GGA-PBEsol predicts that silicon carbide in #186 (+1% equibiaxial strain in (0001)) has a mean atomic volume of 10.5 Å³ per atom. In experiments on unstrained SiC (R3m), the volume is 10.34 Å³/atom (diffraction).
PET-OMat-S+D3(BJ) (machine-learned potential) gives Li6S2HBr in C2 a mean atomic volume of 16.3 Å³ per atom.